Calculated properties

| Compound | Symmetry | Case | experiment | Method | Remark | Result |
|---|---|---|---|---|---|---|
| IrGe | Pnma | - | volume = 15.37 Å³/atom (diffraction) | vdW-DF2 | - | V/N 18.0 Å³ per atom |
| BaAuGa2 | Cmcm | - | - | DFT-PBEsol | - | density of states N(E) averaged over approximately E_F ± 0.2 eV 0.404 states/eV per atom; Hill shear modulus 22.48 GPa; Young's modulus (Voigt–Reuss–Hill average) 59.06 GPa; VRH Poisson's ratio 0.313; longitudinal sound velocity v_l (polycrystalline) 3.170 km/s; polycrystalline transverse sound velocity 1.653 km/s |
| ordered In0.25Ga0.5Al0.25Sb | I-4, #82 | - | - | MACE-MPA-0 (machine-learned potential) | without LO-TO splitting | highest optical phonon frequency at Γ 278 1/cm |
| Y3GaO6 | Cmc21 | +2.4% uniaxial strain along [100] | - | DFT-r2SCAN | - | strain energy E_s 5.055 meV/atom; tension-positive uniaxial stress 5.296 GPa |